mBEEF run on C2CaRu2 in I4/mmm, neutral antisite calcium on the ruthenium sublattice (CaRu), 25-atom simulation cell, with respect to the elemental phases (remark: doubtful: it includes the strain energy of another functional's geometry) finished: energy of formation = 1.72 eV
AM05 run on ordered CdSe0.2Te0.8 in I-4m2 finished: computed widest DOS gap near the Fermi level EF = 0.546 eV, computed energy gap between occupied and unoccupied states = 0.546 eV; vs experiment: CdSe0.2Te0.8 (alloy, F-43m): band gap 1.43 eV (photoluminescence)
r²SCAN run on BS18Zn17 in R3m finished: lattice constant a = 11.37 Å, c lattice constant = 18.51 Å
HSE run on BaLa4 in I4/mmm, neutral La vacancy (next to 4 Ba and 8 La), 25-atom cell, La-rich (remark: doubtful: it includes the strain energy of another functional's geometry) finished: energy of formation = 1.38 eV
HSE run on AuS2Sb in P-1 finished: computed widest DOS gap near the Fermi level EF = 1.273 eV, computed energy gap between occupied and unoccupied states = 1.273 eV
DFT-LDA run on CGe3Si2 (100) in I-4m2, d_slab = 3.7 Å, hydrogen termination finished: electron affinity χ = 3.67 eV
r²SCAN run on Ca2PdAuAl2Ge2 in Pm finished: volume = 21.2 Å³/atom
optB86b-vdW run on CaGeLi2 in Fm-3m, neutral germanium vacancy (VGe), supercell of 64 atoms finished: computed widest DOS gap near the Fermi level EF = 0.496 eV, computed energy gap between occupied and unoccupied states = 0.000 eV
GGA-PBEsol run on NiAs-type TiSe in P63/mmc, Ga substituting for Ti, 1 in 18 finished: electronic DOS in a window of about ±0.4 eV centered on the Fermi energy = 0.679 states/eV per atom
SevenNet-0 (machine-learned potential) run on AuBaCaClO2 in P2/m finished: vt (polycrystal) = 1.886 km/s, Debye temperature from elastic constants = 220.2 K
r²SCAN run on CN4NbTi4 in I4/mmm finished: electronic DOS in a window of about ±0.2 eV centered on the Fermi energy = 0.403 states/eV per atom
r²SCAN run on ordered In0.375Ga0.625P in Cm, neutral gallium self-interstitial (Ga_{i}), supercell of 48 atoms finished: maximum host-atom displacement = 0.142 Å
r2SCAN+D3(BJ) run on BiSb3S3Te3 in Pm, sheet, 1 layer finished: formation energy = -0.18 eV/atom
HISS run on AgGaSTe (010) in Cc, 12.7 Å thick film finished: computed energy gap = 2.54 eV
r²SCAN run on YMn7O12 in Im-3, neutral Mn vacancy (4-fold site), 40-atom cell, from the pure elements (remark: not the ground state) finished: energy of formation = 3.76 eV
MS-B86bl run on IrNi5 in Amm2, neutral iridium vacancy (VIr), supercell of 36 atoms finished: electronic DOS in a window of about ±0.4 eV centered on the Fermi energy = 1.253 states/eV per atom, spin polarization near the Fermi level = -50.02 %, total spin magnetic moment of the cell = 23.8 μB, maximum local spin moment = 0.888 μB